ErCuS2 (Pnma): calculated and measured properties

Volume
- calculated, r2SCAN: 20.16 Å³/atom
- calculated, r²SCAN+rVV10: 19.92 Å³/atom
- expt.: 20.58 Å³/atom (diffraction)